DFT results

## CdFe4P4S in I4/mmm, tetragonal
MACE-MPA-0 (machine-learned potential) results
elastic constant C44: 15.80 GPa

## Cd3Zn3S5Se in P3m1, trigonal
MACE-MPA-0 (machine-learned potential) results
elastic constant C44: 15.86 GPa
Poisson's ratio (Hill average): 0.336
longitudinal speed of sound in a polycrystal: 4.216 km/s
transverse speed of sound in a polycrystal: 2.096 km/s
elastic Debye temperature: 243.8 K

## ZnHgSTe in R3m, rhombohedral
Stillinger-Weber (force field) results
elastic constant C44: 21.65 GPa
Poisson's ratio (Hill average): 0.336
longitudinal speed of sound in a polycrystal: 3.813 km/s
transverse speed of sound in a polycrystal: 1.894 km/s
elastic Debye temperature: 212.0 K

## NiInSn in F-43m, cubic
DFT-PBEsol results
elastic constant C44: 40.15 GPa
Poisson's ratio (Hill average): 0.299
longitudinal speed of sound in a polycrystal: 4.251 km/s
transverse speed of sound in a polycrystal: 2.275 km/s
elastic Debye temperature: 282.0 K

## cubic lead titanate in Pm-3m, cubic
DFT (LDA) results
elastic constant C44: 103.3 GPa
Poisson's ratio (Hill average): 0.283
longitudinal speed of sound in a polycrystal: 6.352 km/s
transverse speed of sound in a polycrystal: 3.497 km/s
elastic Debye temperature: 510.4 K
measured: C44 = 62 GPa (cubic paraelectric, 783 K); PbTiO3 (tetragonal perovskite, P4mm): Poisson's ratio = 0.2; PbTiO3 (P4mm): Debye temperature = 337 K (polycrystal, calorimetric, specific heat)

## Sn3Si4Ge7 in R3m, rhombohedral
PET-MAD-S 1.6 (machine-learned potential) results
elastic constant C44: 31.02 GPa
Poisson's ratio (Hill average): 0.267
Vickers hardness (empirical estimate): 5.342 GPa
longitudinal speed of sound in a polycrystal: 4.844 km/s
transverse speed of sound in a polycrystal: 2.733 km/s
elastic Debye temperature: 311.8 K

## TlAlPAs in P3m1, trigonal
RPBE results
remark: doubtful
elastic constant C44: 22.96 GPa
Poisson's ratio (Hill average): 0.284
longitudinal speed of sound in a polycrystal: 4.023 km/s
transverse speed of sound in a polycrystal: 2.208 km/s
elastic Debye temperature: 245.9 K

## Ge3Si in P-4m2, tetragonal
PET-OMAD-S (machine-learned potential) results
elastic constant C44: 53.65 GPa
Poisson's ratio (Hill average): 0.245
Vickers hardness (empirical estimate): 6.490 GPa
longitudinal speed of sound in a polycrystal: 5.234 km/s
transverse speed of sound in a polycrystal: 3.041 km/s
elastic Debye temperature: 358.7 K

## Li2TaNbO6 in P4/m, tetragonal
MACE-MPA-0 (machine-learned potential) results
elastic constant C44: 65.66 GPa

## TiHfCN in P4/mmm, tetragonal
MACE-MPA-0 (machine-learned potential) results
elastic constant C44: 163.8 GPa

## wurtzite indium antimonide
PET-MAD-S 1.6+D3(BJ) (machine-learned potential) results
elastic constant C44: 16.38 GPa
Poisson's ratio (Hill average): 0.304
Vickers hardness (empirical estimate): 3.067 GPa
longitudinal speed of sound in a polycrystal: 3.556 km/s
transverse speed of sound in a polycrystal: 1.886 km/s
elastic Debye temperature: 193.0 K
measured: InSb (F-43m): Poisson's ratio = 0.298 (isotropic average of measured elastic constants), longitudinal speed of sound = 3.59 km/s (293 K), transverse speed of sound = 1.91 km/s (293 K); InSb (zinc blende, F-43m): microindentation hardness = 225 kgf/mm² (20 g load, PMT-3 microhardness tester); InSb (zincblende, F-43m): Debye temperature = 200 K (0 K)

## kesterite copper zinc silicon selenide
PET-OMat-S (machine-learned potential) results
elastic constant C44: 40.65 GPa
Poisson's ratio (Hill average): 0.298
longitudinal speed of sound in a polycrystal: 4.462 km/s
transverse speed of sound in a polycrystal: 2.393 km/s
elastic Debye temperature: 284.8 K

## RbLaPb2O6 in P4/mmm, tetragonal
MACE-MPA-0 (machine-learned potential) results
elastic constant C44: 47.34 GPa

## Sn5Ge3C4 in P3m1, trigonal
MACE-MPA-0 (machine-learned potential) results
elastic constant C44: 3.79 GPa

## InAlSb2 in P3m1, trigonal
PET-OMat-S+D3(BJ) (machine-learned potential) results
elastic constant C44: 18.02 GPa
Poisson's ratio (Hill average): 0.305
Vickers hardness (empirical estimate): 3.072 GPa
longitudinal speed of sound in a polycrystal: 3.811 km/s
transverse speed of sound in a polycrystal: 2.017 km/s
elastic Debye temperature: 211.4 K

## Y2ScAlN4 in R-3m
PET-OMAD-S (machine-learned potential) results
elastic constant C44: 112.9 GPa
Poisson's ratio (Hill average): 0.256
longitudinal speed of sound in a polycrystal: 7.851 km/s
transverse speed of sound in a polycrystal: 4.494 km/s
elastic Debye temperature: 649.9 K

## SnCSi6 in R3m, rhombohedral
DFT (LDA) results
elastic constant C44: 58.35 GPa
Poisson's ratio (Hill average): 0.246
Vickers hardness (empirical estimate): 9.546 GPa
longitudinal speed of sound in a polycrystal: 7.394 km/s
transverse speed of sound in a polycrystal: 4.292 km/s
elastic Debye temperature: 540.0 K

## fcc copper
DFT-r2SCAN results
elastic constant C44: 92.12 GPa
Poisson's ratio (Hill average): 0.343
longitudinal speed of sound in a polycrystal: 5.113 km/s
transverse speed of sound in a polycrystal: 2.502 km/s
elastic Debye temperature: 371.5 K
measured: C44 = 75.4 GPa (at room temperature, by averaging published measurements, on single crystals), Poisson's ratio = 0.34 (isotropic), longitudinal speed of sound = 5.01 km/s (298 K), transverse speed of sound = 2300 m/s (fcc), Debye temperature = 343 K (low-temperature value)

## face-centered cubic platinum
DFT-r2SCAN results
elastic constant C44: 53.77 GPa
Poisson's ratio (Hill average): 0.415
longitudinal speed of sound in a polycrystal: 4.001 km/s
transverse speed of sound in a polycrystal: 1.521 km/s
elastic Debye temperature: 206.9 K
measured: C44 = 76.5 GPa (fcc), Poisson's ratio = 0.39, longitudinal speed of sound = 3.96 km/s (polycrystal, 293 K), transverse speed of sound = 1730 m/s (293 K), Debye temperature = 240 K (fcc)

## Ca4BiSbO in I4mm, tetragonal
MACE-MPA-0 (machine-learned potential) results
elastic constant C44: 29.28 GPa

## TiNb5CN5 in P4mm
PET-OMat-S (machine-learned potential) results
elastic constant C44: 48.56 GPa

## Hg2SSe in P3m1
SevenNet-0 (machine-learned potential) results
elastic constant C44: 8.57 GPa
Poisson's ratio (Hill average): 0.390
longitudinal speed of sound in a polycrystal: 2.814 km/s
transverse speed of sound in a polycrystal: 1.194 km/s
elastic Debye temperature: 130.8 K

## Ce2GdO3 in P-3m1, trigonal
SevenNet-0 (machine-learned potential) results
elastic constant C44: 79.15 GPa
Poisson's ratio (Hill average): 0.341
longitudinal speed of sound in a polycrystal: 5.256 km/s
transverse speed of sound in a polycrystal: 2.582 km/s
elastic Debye temperature: 348.8 K

## CoCu in P-6m2, hexagonal
PET-OMat-S (machine-learned potential) results
elastic constant C44: 48.44 GPa
Poisson's ratio (Hill average): 0.331
longitudinal speed of sound in a polycrystal: 5.362 km/s
transverse speed of sound in a polycrystal: 2.696 km/s
elastic Debye temperature: 400.6 K

## PbGe2Se3 in P-3m1, trigonal
PET-MAD-S 1.6 (machine-learned potential) results
elastic constant C44: 48.07 GPa
Poisson's ratio (Hill average): 0.256
longitudinal speed of sound in a polycrystal: 3.865 km/s
transverse speed of sound in a polycrystal: 2.215 km/s
elastic Debye temperature: 251.3 K

## TiFe2Pd in P4mm, tetragonal
MACE-MPA-0 (machine-learned potential) results
elastic constant C44: 71.03 GPa
Poisson's ratio (Hill average): 0.348
longitudinal speed of sound in a polycrystal: 5.187 km/s
transverse speed of sound in a polycrystal: 2.505 km/s
elastic Debye temperature: 350.2 K

## ZrSiC2 in P6_3mc, hexagonal
PET-MAD-S 1.6 (machine-learned potential) results
elastic constant C44: 56.18 GPa

## In2GaN3 in P3m1, trigonal
DFT-PBEsol results
elastic constant C44: 50.80 GPa
Poisson's ratio (Hill average): 0.318
Vickers hardness (empirical estimate): 9.198 GPa
longitudinal speed of sound in a polycrystal: 5.834 km/s
transverse speed of sound in a polycrystal: 3.016 km/s
elastic Debye temperature: 416.0 K

## KLaV2O6 in P4/mmm, tetragonal
MACE-MPA-0 (machine-learned potential) results
elastic constant C44: 82.95 GPa

## RuCoSi4 in P4/mmm, tetragonal
MACE-MPA-0 (machine-learned potential) results
elastic constant C44: 83.94 GPa

## rock-salt TiN in Fm-3m
DFT-PBE results
elastic constant C44: 163.0 GPa
Poisson's ratio (Hill average): 0.228
longitudinal speed of sound in a polycrystal: 9.936 km/s
transverse speed of sound in a polycrystal: 5.900 km/s
elastic Debye temperature: 914.7 K
measured: C44 = 163 GPa (cubic), Poisson's ratio = 0.22, longitudinal speed of sound = 9.4 km/s (Brillouin scattering), transverse speed of sound = 5.72 km/s (Brillouin scattering), Debye temperature = 636 K (B1, calorimetric, computed per mole of metal atoms only, low-temperature specific heat)

## GdTiO2S in P4/mmm, tetragonal
MACE-MPA-0 (machine-learned potential) results
elastic constant C44: 14.92 GPa
Poisson's ratio (Hill average): 0.359